Q: What does DFT (PBEsol) give for BaPtGa (P4/nmm) (remark: without LO-TO splitting)?
A: The maximum zone-center phonon frequency (no LO-TO splitting) is 181 cm^-1.

Task: estimate the DD-RSH-CAM result for potassium tantalate (Pm-3m) (+3.6% shear deformation between [001] and [110]).
Answer: calculated direct band gap 5.174 eV
When unstrained KTaO3 (Pm-3m) is measured, the smallest direct gap is 4.15 eV (295 K, spectroscopic ellipsometry).

Q: What does hybrid DFT (HSE06) give for Hf2CB (I41/amd) (in the unit cell of Hf2CN)?
A: The calculated energy gap is 0.0 eV.

Task: estimate the TASK result for B2NP (P-4m2).
Answer: hole effective mass m_h* harmonically averaged over directions 0.251 mₑ